First-principles data

Formula & Symmetry & System & experiment & Theory & Result \\
\hline
tetragonal perovskite VPbO3 & - & ferromagnetic (110) planes stacked antiferromagnetically & - & r2SCAN & highest spin magnetic moment among all atomic sites 0.979 μB \\
CrZnBa3O6 & #167 & - & - & r2SCAN & highest spin magnetic moment among all atomic sites 2.080 μB \\
NiNbB2 & #62 & - & - & PBE & highest spin magnetic moment among all atomic sites 0.000 μB \\
Ti2NbHfO8 & #6 & sheared by +2.4% between the [100] and [010] axes & - & PBE & highest spin magnetic moment among all atomic sites 0.282 μB; total energy per atom referenced to zero strain 2.045 meV atom⁻¹; shearing stress (τ) 2.327 GPa \\
V2Y2O7 & #227 & - & - & PBE+U & highest spin magnetic moment among all atomic sites 1.040 μB \\
Nb4Ta2EuO16 & #38 & - & - & PBE+U & highest spin magnetic moment among all atomic sites 6.690 μB \\
MnLiF3 & #56 & - & - & PBE & highest spin magnetic moment among all atomic sites 4.583 μB \\
NiCoF4 & #65 & +3.6% isotropic strain within the (001) plane & - & LDA (VWN)+U & highest spin magnetic moment among all atomic sites 2.736 μB \\
Ni2Li2B2O7 & #163 & - & - & r2SCAN & highest spin magnetic moment among all atomic sites 1.850 μB \\
Fe4TaSc & #164 & - & Fe4TaSc (alloy, P63/mmc): ordered moment = 0.38 μB (for Fe, 1.5 K, neutron powder diffraction) & PBE & highest spin magnetic moment among all atomic sites 1.870 μB \\
FeScLi2F7 & #74 & - & - & PBE+U & highest spin magnetic moment among all atomic sites 3.780 μB \\
V3SrO6 & #160 & - & - & PBE+U & highest spin magnetic moment among all atomic sites 1.720 μB \\